First-principles data

| compound | symmetry | system | method | net magnetic moment μ [Bohr magnetons per atom] | observed |
|---|---|---|---|---|---|
| LaVO₃ | #74 | keeping the LaCrO₃ lattice | GGA-PBEsol | 0.00 | - |
| Y₃TiO₆ | #146 | - | PBEsol+U | 0.10 | - |
| Co4Al3Si | P4/mmm | at 10 GPa | MS-B86bl | 0.17 | - |
| quaternary Heusler CrFeCoGe | - | (001) biaxial strain, ε = -1.6% | r2SCAN+rVV10 | 0.75 | unstrained CrFeCoGe (F-43m): saturation moment per atom 0.75 μB (polycrystal, 5 K, M(H) in a PPMS) |